SevenNet-l3i5 (machine-learned potential) run on Co2AgAl2 in I4/mmm (remark: doubtful: it relaxed to a cell whose proportions differ from the given one's by over 8%; without LO-TO splitting) finished: highest optical phonon frequency at Γ = 358 1/cm
PET-OMAD-S (machine-learned potential) run on Ge3Si in R3m, -1% equibiaxial strain in (10-10) (remark: without LO-TO splitting) finished: highest optical phonon frequency at Γ = 393 1/cm
SevenNet-l3i5 (machine-learned potential) run on hexagonal close-packed Zn, +2.25% equibiaxial strain in (11-20) (remark: without LO-TO splitting) finished: highest optical phonon frequency at Γ = 120 1/cm [lab value: unstrained Zn (hcp, P63/mmc): highest zone-centre phonon = 4.57 THz (80 K, Γ3+ mode)]
DFT-LDA run on In2PAs in P-4m2, +2.25% equibiaxial strain in (001) (remark: without LO-TO splitting) finished: highest optical phonon frequency at Γ = 298 1/cm
GGA-PBEsol run on NaPO3 in R-3c (remark: doubtful; without LO-TO splitting) finished: highest optical phonon frequency at Γ = 865 1/cm
MACE-MPA-0+D3(BJ) (machine-learned potential) run on 1T-SnSe2, under +3% shear between [1-100] and [11-20] (remark: without LO-TO splitting) finished: highest optical phonon frequency at Γ = 213 1/cm
GGA-PBEsol run on HgCdTe2 in P-4m2, pressure: 3 GPa (remark: without LO-TO splitting) finished: highest optical phonon frequency at Γ = 167 1/cm
PBE+D3 run on Al2BN3, 2D sheet, in-plane εxx = εyy = +1% (remark: without LO-TO splitting) finished: highest optical phonon frequency at Γ = 1078 1/cm
vdW-DF-C09 run on Li2O in Pn-3m (remark: without LO-TO splitting) finished: highest optical phonon frequency at Γ = 734 1/cm [lab value: Li2O (antifluorite, Fm-3m): highest zone-centre phonon = 520 cm⁻¹ (powder, Raman spectroscopy)]
GGA-PBE run on rock-salt HgS (remark: without LO-TO splitting) finished: highest optical phonon frequency at Γ = 118 1/cm [lab value: HgS (P3121): highest zone-centre phonon = 342 cm⁻¹ (Raman and infrared spectroscopy)]
MACE-MPA-0 (machine-learned potential) run on Zr2PbSrO6 in Pmm2 (remark: without LO-TO splitting) finished: highest optical phonon frequency at Γ = 719 1/cm
r2SCAN meta-GGA run on Pb2CrO5 in C2/m, -0.8% [100] uniaxial strain (remark: without LO-TO splitting) finished: highest optical phonon frequency at Γ = 908 1/cm